Computed values

With QSGW with the vertex, we obtain for CaZn<sub>2</sub>N<sub>2</sub> (calcium zinc nitride) (P-3m1) a QP energy gap at the vertex-corrected QSGW level of 2.43 eV and a vertex-corrected QSGW direct band gap of 2.43 eV. When it is measured, the band gap is 1.92 eV (trigonal, isostructural to CaMg2N2, ceramic, 300 K, photoluminescence) and the band gap is 1.9 eV (crystalline CaZn2N2, powder, 300 K, optical absorption).

With QSGW with the vertex, we obtain for Cs<sub>2</sub>PbBr<sub>6</sub> (cesium lead bromide) (Fm-3m) a QP energy gap at the vertex-corrected QSGW level of 2.62 eV and a vertex-corrected QSGW direct band gap of 2.65 eV.

Calculations on BaGe<sub>2</sub>O<sub>5</sub> (Cmce) with QSGW with the vertex yield a QP energy gap at the vertex-corrected QSGW level of 5.87 eV and a vertex-corrected QSGW direct band gap of 5.87 eV.

Calculations on AgGaTe2 (I-42d) with QSGW with the vertex yield a QP energy gap at the vertex-corrected QSGW level of 1.37 eV and a vertex-corrected QSGW direct band gap of 1.37 eV. In experiments on it, the band gap is 1.32 eV (chalcopyrite, 300 K) and the band gap is 1.32 eV (chalcopyrite, direct).

Calculations on SrBi2O6 (P-31m) with QSGW with the vertex yield a QP energy gap at the vertex-corrected QSGW level of 3.72 eV and a vertex-corrected QSGW direct band gap of 3.88 eV. When it is measured, the optical gap is 2.0 eV (diffuse reflectance).

With QSGW with the vertex, we obtain for ordered Ga<sub>0.75</sub>Al<sub>0.25</sub>P (P-43m) a QP energy gap at the vertex-corrected QSGW level of 2.52 eV and a vertex-corrected QSGW direct band gap of 2.55 eV.

With QSGW with the vertex, we obtain for Ag<sub>2</sub>Zn<sub>3</sub>F<sub>8</sub> (silver zinc fluoride) (C2/m) a QP energy gap at the vertex-corrected QSGW level of 6.53 eV and a vertex-corrected QSGW direct band gap of 6.53 eV.

With QSGW with the vertex, we obtain for ordered ZnSe<sub>0.75</sub>S<sub>0.25</sub> (R3m) a QP energy gap at the vertex-corrected QSGW level of 3.13 eV and a vertex-corrected QSGW direct band gap of 3.13 eV.